{"compound": "CsBrF6", "space_group": "R-3m", "system": "+2.25% biaxial strain in the (11-20) plane", "method": "DFT-r2SCAN", "remark": "without LO-TO splitting", "highest zone-center phonon [cm-1]": 558, "experimental value": "unstrained CsBrF6 (R-3): highest zone-centre phonon 562 cm⁻¹ (powder, Raman)"}
{"compound": "SnHg₄S₄Te", "space_group": "R3m", "method": "AM05", "volume [Å³/atom]": 22.3}
{"compound": "Ga₄PNSb₂", "space_group": "Pmm2", "method": "SevenNet-0 (machine-learned potential)", "remark": "doubtful: it relaxed to a cell whose proportions differ from the given one's by over 8%; without LO-TO splitting", "highest zone-center phonon [cm-1]": 330}
{"compound": "Ti₂W₅Ta", "space_group": "I4/mmm", "method": "DFT (LDA)", "calculated band gap [eV]": 0.00}
{"compound": "NbTaSi₂As₂", "space_group": "P4mm", "method": "PET-OMat-S (machine-learned potential)", "volume [Å³/atom]": 16.4}
{"compound": "In₄AuPd₂", "space_group": "C2/m", "method": "DFT-HSE06", "density of states within about 0.2 eV of the Fermi level [states/eV per atom]": 0.344}
{"compound": "Al₅GaAs₅Sb", "space_group": "P3m1", "method": "PET-OMat-S (machine-learned potential)", "remark": "without LO-TO splitting", "highest zone-center phonon [cm-1]": 370}
{"compound": "ZnCu₂Cl₄", "space_group": "P-42m", "method": "DFT-PBEsol", "hole mass (harmonic mean over directions) [m_e]": 1.553, "shear modulus (Hill average) [GPa]": 11.53, "Young's modulus (Hill average) [GPa]": 30.62, "elastic constant C11 [GPa]": 38.39, "elastic constant C12 [GPa]": 22.98}